{"formula": "La2LuScO6", "sg": "Pm", "xc": "HSEsol", "calculated smallest valence-to-conduction band gap at the same k-point [eV]": 4.992}
{"formula": "tetragonal tungsten disilicide", "sg": "I4/mmm", "case": "-2.4% biaxial strain in the (001) plane", "xc": "LDA", "cell volume per atom [A^3/atom]": 13, "experimental value": "unstrained WSi2 (I4/mmm): volume = 13.48 Å³/atom (diffraction)"}